Formula  Symmetry  Case  Method  Remark  Result  expt.
B1 Pt2(010) surface  Pnnm  13.9 Å film  r2SCAN+SOC  -  surface formation energy 2.09 J/m2  -
Rb4PtAs2  R-3m  -  r²SCAN  -  lattice parameter a 5.870 Å; cell parameter along the c axis 28.22 Å; density ρ 4.063 g cm⁻³; mean nearest-neighbour distance 3.028 Å; minimum interatomic distance 2.342 Å  -
Al8 Co1 Ru7  Cmmm  Cu dopant on a Ru site (site 1 of 4), 1 in 14  BEEF-vdW  -  electronic DOS in a window of about ±0.4 eV centered on the Fermi energy 0.678 states/eV per atom  -
Hf3C2Si  P63/mmc  -  r²SCAN  -  lattice parameter a 3.293 Å; cell parameter along the c axis 18.54 Å  -
MnFe4PtNi2  Cm  (010) surface, 4.1 Å film  HSE06  -  calculated electronic band gap 0.00 eV  -
LaPd8In2  P-1  (010) surface, 12.3 Å film  r²SCAN  -  electronic DOS in a window of about ±0.2 eV centered on the Fermi energy 0.388 states/eV per atom  -
α-cristobalite GeO$_2$  P4$_1$2$_1$2  -  r²SCAN  -  volume 14.7 Å3/atom  GeO2 (P42/mnm): volume = 9.26 Å³/atom (diffraction)
Ag1 Ba3 S6 U1  R-3c  Pa dopant on a U site, 1 in 4  r²SCAN  -  substitutional energy -0.68 eV  -
kutnahorite (CaMnC$_2$O$_6$)  -  La dopant on a Ca site, 1 in 4  mBEEF  -  total spin moment per cell 19 μB; maximum local spin moment 4.539 μB  -
Cs1 F6 Rb1 Te1  P3  -  HSE06  -  calculated largest energy gap near the Fermi level 6.276 eV; calculated energy separation between the highest filled and lowest empty states 6.276 eV  -
HfZr3NbN5  Cm  O substituting for N (site 5 of 5), 1 in 15  OFR2  -  electronic DOS in a window of about ±0.4 eV centered on the Fermi energy 0.331 states/eV per atom  -
Al2 As1 P1  C2  neutral Al vacancy (next to 2 As and 2 P), 36-atom cell  r²SCAN  doubtful: the cell, or its vacuum, may be too small for this result  total spin moment per cell 0.999 μB; maximum local spin moment 0.289 μB  -
Ag4Al5  C2/m  Pb substituting for Ag (next to 5 Ag and 7 Al), 1 in 12  LDA  -  electronic DOS in a window of about ±0.4 eV centered on the Fermi energy 0.323 states/eV per atom  -
C1 Nb2  P-3m1  Mn dopant on a Nb site, 1 in 18  PBEsol  -  electronic DOS in a window of about ±0.4 eV centered on the Fermi energy 0.510 states/eV per atom; spin polarisation in the vicinity of the Fermi level -1.23 %; maximum local spin moment 1.386 μB  -
Ba1 Bi2 O6(10-11) surface  P-31m  11.1 Å film  LDA  -  calculated minimum vertical band gap 0.871 eV  bulk Ba1 Bi2 O6 (P-31m): optical gap = 2.6 eV (diffuse reflectance)
Al4 Cu1 Ni2  R-3m  -  r²SCAN  -  ΔE$_f$ -0.49 eV per atom  -